When W (P6/mmm) is calculated with DFT (LDA) (remark: without LO-TO splitting), the ω_max(Γ) is 170 1/cm.

We ran DFT-PBEsol on tetragonal Ta5Ru3 (P4/mmm) and found that its theoretical band-gap energy is 0.00 eV.

We ran HSEsol on rhombohedral Lu2N (R-3m) and found that its average DOS within approximately ±0.2 eV of the Fermi level is 0.513 states/eV per atom, its average Fermi velocity is 4.385 10⁵ m/s, its shear modulus (VRH average) is 51.38 GPa, its modulus of elasticity (Hill average) is 132.1 GPa, its elastic modulus C11 is 225.4 GPa and its elastic modulus C12 is 68.01 GPa.

We ran SevenNet-0 (machine-learned potential) on trigonal HgAlTeI (P3m1) (remark: doubtful: it relaxed to a cell whose proportions differ from the given one's by over 8%) and found that its ΔHf is -0.45 eV atom⁻¹.

When orthorhombic calcium dioxide (CaO2) (Pna2_1) (biaxial ε∥ = -1%, (001) plane) is calculated with DFT (r2SCAN) (remark: without LO-TO splitting), the ω_max(Γ) is 890 1/cm.

We ran BEEF-vdW on tetragonal Pt4Pd6LiCu (I4/mmm) and found that its ΔHf is -0.11 eV atom⁻¹.

When tetragonal Li2MgHgAs2 (P-4m2) is calculated with LC-ωPBE, the theoretical lowest direct band-gap energy E_dir is 4.964 eV.

We ran WC on 2H-gold and found that its atomic volume is 17.2 A^3/atom. When Au (P63/mmc) is measured, the volume is 17.77 Å³/atom (diffraction).

We ran SevenNet-l3i5 (machine-learned potential) on LaYOs2Ge2Si4 (Amm2) and found that its ΔHf is -0.57 eV atom⁻¹.

When tetragonal TiVGe (P4/nmm) is calculated with DFT-PBEsol (remark: without LO-TO splitting), the ω_max(Γ) is 324 1/cm.

When tetragonal Y4SeO3F4 (I4mm) is calculated with DFT (r2SCAN), the ρ is 5.735 g/cm^3, the mean distance to the closest neighbouring atom is 2.328 Å, the length of lattice vector a is 5.054 Å, the c lattice constant is 12.66 Å, the mean bond length at the O site for 5-fold coordination is 2.568 Å and the mean bond length at the Se site for 5-fold coordination is 2.644 Å.

When Heusler ZrPd2Al (Fm-3m) is calculated with LDA+SOC, the average DOS within approximately ±0.2 eV of the Fermi level is 0.691 states/eV per atom and the average Fermi velocity is 3.951 10⁵ m/s.

We ran DFT (r2SCAN) on K2NaLiSSe (Pmm2) (-0.5% biaxial strain in the (100) plane) and found that its strain energy is 0.207 meV atom⁻¹ and its mean biaxial stress (tension positive) is -0.268 GPa.

We ran WC on rhombohedral BaRhZn2 (R-3m) (remark: doubtful) and found that its average Fermi velocity is 3.820 10⁵ m/s.

When tetragonal Pd4Au4Ge (I4/mmm) is calculated with DFT (r2SCAN), the ΔHf is -0.11 eV atom⁻¹.

When tetragonal CaAgGaAl2 (I4mm) is calculated with hybrid DFT (HSE06), the atomic volume is 20.2 A^3/atom.